DFT results

* CsVTeO6 (space group C2): DFT-HSE06 calculated least direct gap 2.75 eV, density 5.32 g/cm³
* NaAuSe (space group Cmme, #67): DFT-HSE06 calculated least direct gap 3.13 eV
* Cs2PbO3 (space group Cmcm, #63): DFT-HSE06 calculated least direct gap 2.93 eV, density 6.36 g/cm³, energy above competing phases -39 meV/atom
* RhTeCl (space group C2/m): DFT-HSE06 calculated least direct gap 1.68 eV; vs measured: band gap = 0.7 eV (295 K, transmission EELS excitation onset)
* Cs2AlH5 (space group I4mm, #107): DFT-HSE06 calculated least direct gap 2.79 eV
* vacancy-ordered double perovskite K2SnBr6 (space group Fm-3m, #225): DFT-HSE06 calculated least direct gap 2.27 eV
* Li2BaGeS4 (space group I-42m): r²SCAN+rVV10 calculated least direct gap 2.52 eV; vs measured: band gap = 3.66 eV (powder)
* Cs2TiGe3O9 (space group P-6c2, #188): DFT-HSE06 calculated least direct gap 4.78 eV